DFT results

formula & space group & case & observed & functional & remark & mean atomic volume [Å3/atom] \\
\hline
trigonal Mo2SSe2Te & P3m1 & biaxially strained by +2% in the (0001) plane & - & r2SCAN+rVV10 & - & 22 \\
monoclinic C3H9ClSn & P2_1/m & - & - & r2SCAN+D3(BJ)-ATM & - & 12 \\
monoclinic Li2SnGeO4 & Cm & - & - & SevenNet-0 (machine-learned potential) & - & 13 \\
orthorhombic Cu4ZnCdAl2Te8 & Amm2 & - & - & SevenNet-0 (machine-learned potential) & - & 29 \\
tetragonal Ti2VPtN & P4/mmm & biaxially strained by -1% in the (110) plane & - & vdW-DF-C09 & - & 13 \\
orthorhombic Ti5Al & Cmmm & biaxially strained by -1.6% in the (001) plane & - & DFT (r2SCAN) & - & 17 \\
rhombohedral LuCuO2 & R-3m & - & - & MACE-MPA-0 (machine-learned potential) & - & 15 \\
orthorhombic Mo5V3 & Cmmm & - & - & MACE-MPA-0 (machine-learned potential) & - & 15 \\
tetragonal LaCuAuGe2 & I-4m2 & - & - & PET-OMAD-S (machine-learned potential) & - & 19 \\
monoclinic IrAuS4 & P2/m & - & - & r2SCAN+D3(BJ)-ATM+SOC & - & 19 \\
tetragonal KGaSnS4 & I-4 & - & - & SCAN & - & 28 \\
cubic NbCoNiAl & F-43m & - & - & DFT (LDA) & doubtful & 13 \\
tetragonal Pd15AgSn4 & P4/mmm & - & - & SG4 & - & 16 \\
triclinic C12H10Cl2HgN2O4 & P-1 & biaxially strained by -4.5% in the (001) plane & unstrained C12H10Cl2HgN2O4 (P-1): volume = 11.63 Å³/atom (298 K, diffraction) & HSE06+D3 & - & 11 \\
Fe3AlGe2 & P6/mmm & spins alternating (0001) planes & - & DFT (r2SCAN) & - & 15 \\
cubic MoFeIrGe & F-43m & - & - & rSCAN & not the ground state & 14 \\
CoNi3Al4 & P4/mmm & - & - & PET-OMat-S (machine-learned potential) & - & 12 \\
Ni2B & I4/mcm & +0.5% uniaxial strain along [001] & unstrained Ni2B (I4/mcm): volume = 8.82 Å³/atom (diffraction) & mBEEF & - & 8 \\
beta-iron disilicide & - & biaxially strained by +1.5% in the (100) plane & unstrained FeSi2 (Cmce): volume = 12.54 Å³/atom (diffraction) & PBEsol0 & - & 12 \\
α-Bi2SeO5 & - & - & volume = 15.91 Å³/atom (293 K, diffraction) & rVV10 & - & 16 \\
rhombohedral BiSb3Se3 & R-3m & - & - & rVV10 & - & 30 \\
monoclinic LiAgHgSiSe4 & Pc & - & - & DFT (PBEsol) & - & 24 \\
orthorhombic Li2HgSnS2Te2 & Ama2 & - & - & DFT (r2SCAN) & - & 28 \\
triclinic Au2CuSbO4 & P1 & - & - & DFT (PBEsol) & - & 15 \\
rhombohedral Ga4Al3As3Sb4 & R3m & - & - & MACE-MPA-0 (machine-learned potential) & - & 27 \\
trigonal RbIrAsO6 & P312 & - & - & DFT (PBEsol) & doubtful & 16 \\
Mg2Zr2NiPdIn2 & P-4m2 & - & - & SevenNet-l3i5 (machine-learned potential) & - & 19 \\
Y4SiSe3 & I4/mmm & - & - & PET-OMat-S (machine-learned potential) & - & 24 \\
triclinic S (sulphur) & P-1 & - & S (Fddd): volume = 25.76 Å³/atom (298 K, diffraction) & r2SCAN+D3(BJ) & - & 26 \\
monoclinic LaMnO3 (lanthanum manganite) & C2/m & - & LaMnO3 (Pnma): volume = 12.24 Å³/atom (diffraction) & DFT (r2SCAN) & not the ground state & 12 \\
BaRuN3 & Cmcm & - & - & DFT (PBEsol) & - & 16 \\
rhombohedral IrPtGe2Si2 & R-3m & biaxially strained by +1.2% in the (0001) plane & - & MACE-MPA-0 (machine-learned potential) & - & 17 \\